* wurtzite gallium phosphide (P6₃mc), (112̄0)-oriented surface, 7.7 Å slab: rSCAN (remark: doubtful: it includes the strain energy of another functional's geometry) surface energy per unit area 0.79 J m-2 [experimental value: GaP (F-43m): surface energy 2.6 J/m² (single crystal, (100) face, indentation bend fracture)]
* Cd1 Hg1 Se1 Te1 (P3m1), (112̄0)-oriented surface, 4.6 Å slab: LDA (remark: doubtful: it includes the strain energy of another functional's geometry) surface energy per unit area 0.24 J m-2
* YInN₂ (yttrium indium nitride) (R3̄m), (112̄0)-oriented surface, 6.9 Å slab: PET-OMAD-S (machine-learned potential) surface energy per unit area 1.86 J m-2
* θ-Al₂Cu (I4/mcm), (100)-oriented surface, 12.0 Å slab: r2SCAN surface energy per unit area 1.48 J m-2
* Fe-Co-Pd-Ni compound Fe₃CoPdNi (Amm2), (010)-oriented surface, 5.5 Å slab: AM05 (remark: doubtful: it includes the strain energy of another functional's geometry) surface energy per unit area 2.77 J m-2
* tetragonal rutile vanadium dioxide, (100)-oriented surface, 11.3 Å slab: PBE (remark: doubtful: it includes the strain energy of another functional's geometry) surface energy per unit area 0.60 J m-2
* rutile germanium dioxide (P4₂/mnm), (100)-oriented surface, 11.1 Å slab: r2SCAN surface energy per unit area 1.19 J m-2
* zabuyelite (Li2CO3) (C2/c), (001) surface, 8.4 Å film: r2SCAN (remark: doubtful: it includes the strain energy of another functional's geometry) surface energy per unit area 0.26 J m-2
* wurtzite ZnTe (P63mc), (11-20) surface, 4.3 Å film: MACE-MPA-0+D3(BJ) (machine-learned potential) surface energy per unit area 0.35 J m-2 [experimental value: ZnTe (F-43m): surface energy 0.56 J/m² ((110) face, fracture energy, fracture experiments)]
* Pt-Ni-Al compound PtNiAl₂ (I4/mmm), (100)-oriented surface, 6.2 Å slab: r2SCAN surface energy per unit area 1.49 J m-2
* Na (sodium) (Pm3̄n), (001)-oriented surface, 14.1 Å slab: PET-OMAD-S (machine-learned potential) surface energy per unit area 0.22 J m-2 [experimental value: Na (Im-3m): mean surface energy 0.234 J/m² (estimated from the liquid's surface energy at the melting point)]
* rocksalt germanium telluride, (100)-oriented surface, 18.0 Å slab: r2SCAN (remark: doubtful: it includes the strain energy of another functional's geometry) surface energy per unit area 0.11 J m-2
* Ge3C (P3m1), (11-20) surface, 7.2 Å film: PBE (remark: doubtful: it includes the strain energy of another functional's geometry) surface energy per unit area 0.42 J m-2
* ZrVC₂ (zirconium vanadium carbide) (R3̄m), (112̄0)-oriented surface, 6.2 Å slab: MACE-MPA-0 (machine-learned potential) surface energy per unit area 2.48 J m-2
* Al4 As3 Sb1 (Cm), (010)-oriented surface, 10.4 Å slab: PET-OMAD-S+D3(BJ) (machine-learned potential) surface energy per unit area 0.97 J m-2
* C1 Ge1 Si6 (Cm), (010)-oriented surface, 3.7 Å slab: MACE-MPA-0 (machine-learned potential) surface energy per unit area 0.89 J m-2
* ScInN₂ (scandium indium nitride) (P4/mmm), (110)-oriented surface, 11.5 Å slab: r2SCAN+D3(BJ)-ATM surface energy per unit area 1.30 J m-2
* As2 Ga3 P1 (Imm2), (100)-oriented surface, 3.9 Å slab: PET-OMat-S (machine-learned potential) surface energy per unit area 0.48 J m-2
* LuF₃ (lutetium fluoride) (P3̄m1), (101̄0)-oriented surface, 9.9 Å slab: PET-OMat-S (machine-learned potential) surface energy per unit area 0.39 J m-2
* C40 VSi2 (P6422), (0001) surface, 4.2 Å film: r2SCAN (remark: doubtful: it includes the strain energy of another functional's geometry) surface energy per unit area 2.22 J m-2
* cinnabar mercury telluride, (101̄0)-oriented surface, 10.4 Å slab: PET-OMAD-S (machine-learned potential) surface energy per unit area 0.25 J m-2
* Cu-Al compound CuAl₄ (Immm), (001)-oriented surface, 7.0 Å slab: r2SCAN (remark: doubtful: it includes the strain energy of another functional's geometry) surface energy per unit area 0.98 J m-2
* wurtzite zinc sulfide (P6₃mc), (112̄0)-oriented surface, 5.8 Å slab: vdW-DF2 surface energy per unit area 0.53 J m-2
* Ga2 N1 P1 (R3m), (112̄0)-oriented surface, 7.0 Å slab: PET-MAD-S 1.6 (machine-learned potential) surface energy per unit area 0.58 J m-2
* Mo-Ir compound MoIr (P6̄m2), (112̄0)-oriented surface, 6.9 Å slab: PW91 (remark: doubtful: it includes the strain energy of another functional's geometry) surface energy per unit area 3.21 J m-2
* Sc₃In₂N₅ (scandium indium nitride) (C2/m), (100)-oriented surface, 9.2 Å slab: r2SCAN surface energy per unit area 2.61 J m-2
* CsCrCl3 (C2/m), (010) surface, 7.1 Å film: MACE-MPA-0 (machine-learned potential) (remark: not the ground state) surface energy per unit area 0.15 J m-2
* MgZnO₂ (magnesium zinc oxide) (R3̄m), (101̄0)-oriented surface, 4.3 Å slab: MACE-MPA-0 (machine-learned potential) surface energy per unit area 1.77 J m-2
* Li3PS4 (I-42m), (100) surface, 13.9 Å film: PET-MAD-S 1.6 (machine-learned potential) surface energy per unit area 0.53 J m-2
* FeSi-type PtGa, (001)-oriented surface, 9.9 Å slab: PBE surface energy per unit area 0.99 J m-2
* Ta₂NbC₃ (tantalum niobium carbide) (Immm), (010)-oriented surface, 8.9 Å slab: PBE (remark: doubtful: it includes the strain energy of another functional's geometry) surface energy per unit area 1.55 J m-2
* Fe3Si (Fm-3m), (110) surface, 7.8 Å film: PBEsol surface energy per unit area 2.60 J m-2